Computed values

AM05 run on galenobismutite (PbBi₂S₄) (remark: it relaxed far from the starting structure) finished: cell volume per atom = 25.7 A^3/atom [measured: volume 25.19 Å³/atom (diffraction)]